When Ba3KO12V4 (Pmmm) is calculated with PBE+U, the formation energy is -2.70 eV/atom.
When Ga8GeO16Sn (P-1) is calculated with HSE06@PBE, the calculated band gap is 3.96 eV.
We ran GGA-PBE on CoF6InK2 (Fm-3m) and found that its calculated band gap is 0.00 eV.
We ran GGA-PBEsol on AsHgK (P63/mmc) and found that its density is 5.902 g/cm³, its mean distance to the nearest neighbour is 2.947 Å, its lattice constant a is 4.530 Å, its lattice constant c is 9.961 Å and its mean distance from the Hg site to its 3 nearest neighbours is 2.615 Å. When it is measured, a = 4.506, c = 9.976 Å (diffraction).